{"formula": "Pb3Si3C2", "sg": "P3m1", "xc": "TPSS", "calculated band gap [eV]": 0.0}
{"formula": "high quartz (silica)", "case": "-1.5% uniaxial strain parallel to [1-100]", "xc": "PBEsol", "volume [Å³ per atom]": 14, "experiment": "unstrained SiO2 (P6222): volume = 13.23 Å³/atom (diffraction)"}
{"formula": "CuGaBr4", "sg": "P2/m", "xc": "PBE+D3(BJ)", "volume [Å³ per atom]": 25}
{"formula": "CoNi7SiGe7", "sg": "Cm", "case": "+0.75% biaxial strain in the (100) plane", "xc": "PET-OMat-S (machine-learned potential)", "energy relative to the unstrained cell [meV/atom]": 0.558, "mean in-plane stress, positive in tension [GPa]": 0.855}
{"formula": "CeRu2Si2", "sg": "I4/mmm", "xc": "PBE", "volume [Å³ per atom]": 17, "experiment": "volume = 17.15 Å³/atom (diffraction)"}
{"formula": "wurtzite aluminum nitride", "sg": "P6_3mc", "case": "-1.5% uniaxial strain parallel to [11-20]", "xc": "SevenNet-l3i5 (machine-learned potential)", "energy relative to the unstrained cell [meV/atom]": 2.311, "uniaxial stress, positive in tension [GPa]": -4.692}
{"formula": "GaAl3PSb3", "sg": "Cm", "xc": "PBE", "volume [Å³ per atom]": 28}
{"formula": "PtCuNi", "sg": "F-43m", "xc": "PBEsol", "formation energy [eV per atom]": 0.4}
{"formula": "Pt2NiCuAl4", "sg": "Amm2", "case": "under +1.5% shear between [001] and [010]", "xc": "PBE", "density of states within about 0.2 eV of the Fermi level [states/eV per atom]": 0.290, "energy relative to the unstrained cell [meV/atom]": 0.876, "shear stress [GPa]": 1.336}
{"formula": "Sr2IrNiO6", "sg": "I4/m", "xc": "PBE", "density of states at the Fermi level [states/eV per atom]": 0.139, "largest spin moment on one atom [μB]": 1.664}
{"formula": "smithsonite (ZnCO3)", "sg": "R-3c", "case": "+1.5% uniaxial strain along [1-100]", "xc": "PET-MAD-S 1.6 (machine-learned potential)", "energy relative to the unstrained cell [meV/atom]": 1.145, "uniaxial stress, positive in tension [GPa]": 2.634}
{"formula": "Tb3MnNiB6", "sg": "P6_3/m", "xc": "PBE", "lattice constant a [Å]": 8.483, "lattice constant c [Å]": 5.017}
{"formula": "GeSc4Te7", "sg": "P-3m1", "xc": "LDA", "electron effective mass [electron masses]": 0.60}
{"formula": "NbMo7N8", "sg": "P3m1", "xc": "PET-OMat-S (machine-learned potential)", "volume [Å³ per atom]": 10}
{"formula": "CaNi5", "sg": "P6/mmm", "xc": "LDA", "magnetic moment [μB per atom]": 0.0}
{"formula": "BaSn3O4", "case": "sheet, on the lattice of PbSn3O4", "xc": "HSE06@PBE", "remark": "doubtful", "electron affinity [eV]": 1.1}
{"formula": "TaNbN2", "sg": "P3m1", "case": "pressure: 5 GPa", "xc": "r2SCAN", "change in volume [%]": -1.986}
{"formula": "W3Mo5N8", "sg": "C2/m", "xc": "r2SCAN", "lattice constant a [Å]": 12.45, "lattice constant b [Å]": 2.845, "lattice constant c [Å]": 9.872, "density [g/cm³]": 11.84, "mean distance to the nearest neighbour [Å]": 2.155, "β of the conventional cell [°]": 113.5}
{"formula": "GeScGaS4", "sg": "R3m", "case": "same cell size and shape as GeScSbS4", "xc": "LDA", "density of states within about 0.2 eV of the Fermi level [states/eV per atom]": 0.246}
{"formula": "Hf5ZrN6", "sg": "P-62m", "case": "+1.5% uniaxial strain parallel to [0001]", "xc": "PBE", "lattice constant a [Å]": 5.467, "lattice constant c [Å]": 5.541, "density [g/cm³]": 12.36, "mean distance to the nearest neighbour [Å]": 2.280, "shortest distance from N to its first shell of neighbours [Å]": 2.275, "longest distance from N to its first shell of neighbours [Å]": 2.307}
{"formula": "CsRbSc2Se4", "sg": "C2/m", "case": "ε = -1.5% along [001], all other strain components zero", "xc": "SevenNet-0 (machine-learned potential)", "energy relative to the unstrained cell [meV/atom]": 1.328, "uniaxial stress, positive in tension [GPa]": -0.982}
{"formula": "CoPd", "sg": "R-3m", "xc": "PBEsol", "volume [Å³ per atom]": 13}
{"formula": "B20 ruthenium monosilicide", "xc": "r2SCAN", "lowest optical phonon at the zone centre (negative if imaginary) [cm⁻¹]": 165.5}
{"formula": "spinel magnesium gallate", "sg": "Fd-3m", "case": "-1% (001) biaxial strain", "xc": "HSE06@PBE", "calculated band gap [eV]": 5.0}
{"formula": "GeCSi2O8", "sg": "C2", "xc": "PBEsol", "hole mass (harmonic mean over directions) [m_e]": 2.658}
{"formula": "AgNiSiO4", "sg": "P2_12_12_1", "xc": "PBE+U", "magnetic moment [μB per atom]": 0.0}
{"formula": "CsRbCa2Cl6", "sg": "P4/mmm", "case": "same cell size and shape as CsRbPb2Cl6", "xc": "PBE", "calculated smallest direct gap [eV]": 5.083}
{"formula": "A15 Mo3Pt", "sg": "Pm-3n", "case": "-1.6% uniaxial strain along [111]", "xc": "PBEsol", "volume [Å³ per atom]": 15, "experiment": "unstrained Mo3Pt (Pm-3n): volume = 15.50 Å³/atom (diffraction)"}
{"formula": "orthorhombic zinc silicon nitride", "case": "-1.5% uniaxial strain parallel to [010]", "xc": "PBE", "longest distance from Si to its first shell of neighbours [Å]": 1.762, "mean transverse strain [%]": 0.373}
{"formula": "Cs4BiVCl12", "sg": "P-3m1", "xc": "LDA", "magnetic moment [μB per atom]": 0.0}
{"formula": "aluminum arsenide", "sg": "P6_3/mmc", "case": "pressure: 2 GPa", "xc": "LDA", "density of states within about 0.2 eV of the Fermi level [states/eV per atom]": 0.227, "mean Fermi velocity [10⁵ m/s]": 6.005}
{"formula": "Fe2Co3Au3", "sg": "P-4m2", "xc": "SevenNet-0 (machine-learned potential)", "remark": "without LO-TO splitting", "highest zone-center phonon [cm⁻¹]": 204}